CdCON2H4Cl2 (P-1): theory against experiment

Volume
- calculated, r2SCAN+rVV10: 12.78 Å³/atom
- expt.: 13.31 Å³/atom (diffraction)